Hf₂RhZr₃ (No. 166) was studied in LAK, where its DOS near E_F (about ±0.2 eV) equals 1.125 states/eV per atom.
Within HSE06, EuTi2Ir2 (I4/mmm) is found to have a formation enthalpy of -0.8 eV per atom.
Within LDA, HfZrSn2Te8 (I-4m2) is found to have a formation enthalpy of -0.3 eV per atom.
When unstrained GeBi4Te7 (layered, alternating Bi2Te3 quintuple and GeBi2Te4 septuple layers, PbBi4Te7 type, P-3m1) is measured, the band gap is 0.17 eV (single crystal, 23 K, ARPES). GeBi4Te7 (P-3m1) (-2% biaxial strain in the (0001) plane) was studied in rVV10, where its calculated energy gap equals 0.5 eV.
Within HSE06, Se₅SnZn₄ (No. 119) (remark: without LO-TO splitting) is found to have a top zone-centre optical mode of 231 cm^-1.
Within PBEsol, CdKNaSn (No. 216) is found to have a bulk elastic modulus of 25 GPa.
Within PBEsol+D3(BJ), strontium disulfide (No. 140) is found to have a calculated E_g^dir of 1.807 eV.
Within MS2, Ba2MgCdGa6 (C222) is found to have a DOS near E_F (about ±0.4 eV) of 0.341 states/eV per atom.